Simulation summary

At the PET-OMat-S (machine-learned potential) level, Sc2IrNi3 (R-3m) shows a shear modulus (Hill average) of 64.95 GPa, a Young's modulus (Hill average) of 171.1 GPa, an elastic constant C11 of 240.3 GPa, an elastic constant C12 of 111.9 GPa, an elastic constant C13 of 108.5 GPa and an elastic constant C33 of 266.1 GPa.
At the r2SCAN+D3(BJ)-ATM level, a (10-10)-oriented surface of ScAuIn (P63/mmc) (8.3 Å thin film) (remark: doubtful: it includes the strain energy of another functional's geometry) shows a surface energy of 1.5 J/m2.
At the TM level, Ag3Br3Cl2 (Cm) shows a computed band gap of 0.0 eV.
At the r2SCAN meta-GGA level, a neutral vacant Hf site (site 3 of 3) in Hf3VC2As2 (P3m1) (32 atoms per supercell) shows a density of states within about 0.4 eV of the Fermi level of 0.444 states/eV per atom.
According to optB88-vdW, TaCu2Al (P4/mmm) has a density of states within about 0.2 eV of the Fermi level of 0.489 states/eV per atom and a mean Fermi velocity of 5.890 10⁵ m/s.
According to DFT (PBEsol), a (11-20)-oriented film of Cs2KI3 (thickness ≈ 10 Å, indexed as {110} in the underlying cubic cell, Na substituted for the outermost Cs) has a computed band gap of 3.0 eV.
According to OFR2, antifluorite Mg2Si has a volume of 21 Å³/atom. In experiments on it, the volume is 21.34 Å³/atom (diffraction).
According to r2SCAN+SOC, a (110)-oriented surface of Sr3CaZn2 (P4/mmm) (8.2 Å thin film) (remark: doubtful) has a density of states within about 0.2 eV of the Fermi level of 0.939 states/eV per atom.
According to DFT-LDA, As replacing P (4-fold site) in MgP4 (P-1) (1/24 substitution) (remark: doubtful: it includes the strain energy of another functional's geometry) has a substitution energy of 0.3 eV.
At the PBEsol+DMFT level, W replacing Nb in NbCoAl (I4mm) (1/9 substitution) shows a largest lasting moment of a d shell in the paramagnet of 0.332 μB and a largest instantaneous moment of a d shell of 1.742 μB.
According to r2SCAN meta-GGA, Pt replacing Ni (12-fold site) in Ni2AuCu (P4mm) (1/16 substitution) (remark: doubtful) has a net spin moment of the cell of 10.45 μB.
According to HSE06 hybrid DFT, a (001)-oriented surface of LaVO4 (I41/a) (14.8 Å thin film) has a surface energy of 0.6 J/m2.
According to r2SCAN meta-GGA, BaNi4Au8 (I4/mmm) has a density of states within about 0.4 eV of the Fermi level of 0.768 states/eV per atom.
At the r2SCAN meta-GGA level, Sr replacing La in LaScB2O6 (R-3) (1/4 substitution) shows a substitution energy of 4.0 eV.
According to r2SCAN+rVV10, a neutral Ta-on-Mo antisite defect in TaTiMo2Al12 (I4/mmm) (32-atom cell, μ_i = μ_i(pure element)) (remark: doubtful: it includes the strain energy of another functional's geometry) has a formation energy of -0.3 eV.
According to r2SCAN meta-GGA, a (010)-oriented surface of In2MnZr2Se6 (C2/m) (11.3 Å thin film) has an electron affinity of 4.5 eV.